How well do first-principles methods describe Ba2Si3O8 (P21)?

Volume. Calculations give 15.72 Å³/atom with DFT (r2SCAN), 15.55 Å³/atom with r2SCAN+D3(BJ)-ATM, 15.61 Å³/atom with PET-OMAD-S (machine-learned potential), 15.5 Å³/atom with DFT-PBEsol, 16.06 Å³/atom with rigid-ion Morse (force field) and 14.96 Å³/atom with PBEsol+D3(BJ). Measurements give 15.67 Å³/atom (diffraction).